First-principles data

r2SCAN+rVV10 predicts that AgBr3ClRb2 (Amm2) has a volume of 35 Å³ per atom. r2SCAN+rVV10 gives Ag3AuTe2 (P-1) a volume of 23 Å³ per atom. Experiment gives Ag3AuTe2 (I4132) a volume of 23.37 Å³/atom (diffraction). r²SCAN predicts that AgMg4 (I4/mmm) has a volume of 21 Å³ per atom. r2SCAN+rVV10 gives Bi2Sc3 (P4/m) a volume of 26 Å³ per atom.